First-principles data

| Formula | Space group | Case | Method | Remark | Result | experimental value |
|---|---|---|---|---|---|---|
| potassium fluoride | Fm-3m | (111) in-plane biaxial strain of +1.6% | PBEsol | - | E_strained − E_unstrained 1.140 meV/atom; direction-averaged in-plane stress σip (positive for tension) 0.808 GPa | - |
| LaRu2SiAs | I4mm | under 2 GPa | PBEsol | without LO-TO splitting | highest-frequency Γ mode without LO–TO splitting 384 cm⁻¹ | - |
| Ba2Te2SeS | P1 | - | PET-OMat-S (machine-learned potential) | - | volume per atom 38 Å3/atom | - |
| KAs4O6Br | P6/mmm | - | r2SCAN | - | volume per atom 18 Å3/atom | volume = 17.86 Å³/atom (diffraction) |